Within HSE06 hybrid DFT, Sn₃As₈ (I2₁3, #199) is found to have a theoretical direct gap Eg^dir of 2.41 eV and a theoretical Eg (with SOC) of 2.27 eV. Within r2SCAN+rVV10, orthorhombic SrPbO3 (Pnma) is found to have a theoretical direct gap Eg^dir of 1.03 eV. Experimentally, SrPbO3 (Pnma) has a band gap of 1.76 eV (optical). AlRh₃O₆ (R3, #146) was studied in HSE06 hybrid DFT, where its theoretical direct gap Eg^dir equals 3.24 eV. Within HSE06 hybrid DFT, K₃LiGe₄ (Pnma, #62) is found to have a theoretical direct gap Eg^dir of 1.62 eV, a theoretical Eg (with SOC) of 1.59 eV, a crystallographic density Dx of 2.74 g/cm³ and a formation energy with respect to competing phases of 12 meV atom⁻¹. BaReO₃ (Pnnm, #58) was studied in HSE06 hybrid DFT, where its theoretical direct gap Eg^dir equals 1.93 eV, its crystallographic density Dx equals 7.21 g/cm³ and its formation energy with respect to competing phases equals -41 meV atom⁻¹. Within r2SCAN meta-GGA, Sc₂GaN₃ (Cmc2₁, #36) is found to have a theoretical direct gap Eg^dir of 1.42 eV. Within HSE06 hybrid DFT, Be₆P₃N (P1̄, #2) is found to have a theoretical direct gap Eg^dir of 1.81 eV. CuCrSnSe₄ (Imma, #74) was studied in HSE06 hybrid DFT, where its theoretical direct gap Eg^dir equals 0.55 eV and its theoretical Eg (with SOC) equals 0.50 eV. When CuCrSnSe4 (cubic, Fd-3m) is measured, the band gap is 0.5 eV. CuVO₂ (R3̄m, #166) was studied in HSE06 hybrid DFT, where its theoretical direct gap Eg^dir equals 1.95 eV. Ca₂SnPF₃ (P3̄m1, #164) was studied in r2SCAN meta-GGA, where its theoretical direct gap Eg^dir equals 2.36 eV. Within HSE06 hybrid DFT, GeTcO4 (C2/m) is found to have a theoretical direct gap Eg^dir of 2.68 eV. Within r2SCAN+rVV10, Zn₃SnSe₅ (C222, #21) is found to have a theoretical direct gap Eg^dir of 1.40 eV. SrLa₂MnO₆ (Pc, #7) was studied in r2SCAN+U, where its theoretical direct gap Eg^dir equals 2.73 eV. Within r2SCAN+U, Ti₂NbO₅ (C2, #5) is found to have a theoretical direct gap Eg^dir of 0.65 eV. Within HSE06 hybrid DFT, Cs₅Li₃Al₆TiF₃₀ (Cm, #8) is found to have a theoretical direct gap Eg^dir of 7.02 eV. MgV2Se4 (C2/c) was studied in HSE06+D3, where its theoretical direct gap Eg^dir equals 0.90 eV and its crystallographic density Dx equals 5.28 g/cm³. luzonite (Cu₃AsS₄) was studied in HSEsol, where its theoretical direct gap Eg^dir equals 1.24 eV, its theoretical Eg (with SOC) equals 1.11 eV, its crystallographic density Dx equals 4.61 g/cm³ and its formation energy with respect to competing phases equals -33 meV atom⁻¹. Measurements on Cu3AsS4 (I-42m) find a band gap of 1.2 eV and a density of 4.38 g/cm³ (tetragonal, natural mineral, minor Sb). Within r2SCAN meta-GGA, In₂MoO₅ (Cc, #9) is found to have a theoretical direct gap Eg^dir of 0.15 eV. Mn(NH2)2 (P42/nmc) was studied in HSE06 hybrid DFT, where its theoretical direct gap Eg^dir equals 3.20 eV. Si₂O₃NH (I4̄2d, #122) was studied in HSE06 hybrid DFT, where its theoretical direct gap Eg^dir equals 6.03 eV. LiAlH4 (P21/c) was studied in r2SCAN0, where its theoretical direct gap Eg^dir equals 6.63 eV, its crystallographic density Dx equals 1.26 g/cm³ and its formation energy with respect to competing phases equals -8 meV atom⁻¹. As measured, LiAlH4 (monoclinic, P21/c) has a density of 0.92 g/cm³ (298 K). Cs₂NaLuAl₂V₈Si₁₄O₄₆ (P1, #1) was studied in r2SCAN+U+rVV10, where its theoretical direct gap Eg^dir equals 1.11 eV and its theoretical Eg (with SOC) equals 0.70 eV. Within HSE06 hybrid DFT, Ga₅AlAs₆ (P6₃cm, #185) is found to have a theoretical direct gap Eg^dir of 1.51 eV. Within r2SCAN+U, Ni(BF4)F2 (R-3m) is found to have a theoretical direct gap Eg^dir of 1.04 eV. CuMn₂AlTe₄ (I4̄2m, #121) was studied in HSE06 hybrid DFT, where its theoretical direct gap Eg^dir equals 2.52 eV and its theoretical Eg (with SOC) equals 2.29 eV. Bi2O3 (I213) was studied in r2SCAN meta-GGA, where its theoretical direct gap Eg^dir equals 2.62 eV. Measurements on Bi2O3 (β, tetragonal, P-421c) find a band gap of 2.58 eV. GaTiO3 (Pbca) was studied in r2SCAN+U, where its theoretical direct gap Eg^dir equals 2.61 eV. Within r2SCAN meta-GGA, ScHf3N5 (Cmcm) is found to have a theoretical direct gap Eg^dir of 0.96 eV. Within HSE06 hybrid DFT, V₂O₅ (P2₁/c, #14) is found to have a theoretical direct gap Eg^dir of 3.18 eV. In experiments on V2O5 (Pmmn), the smallest direct gap is 2.3 eV (powder, diffuse reflectance). Within HSE06 hybrid DFT, CuAsTeSe (P3m1, #156) is found to have a theoretical direct gap Eg^dir of 1.03 eV. BeB₂O₄ (P2₁/m, #11) was studied in HSE06 hybrid DFT, where its theoretical direct gap Eg^dir equals 9.50 eV. Within r2SCAN+rVV10, Sc₂Te₃ (C2/m, #12) is found to have a theoretical direct gap Eg^dir of 1.06 eV.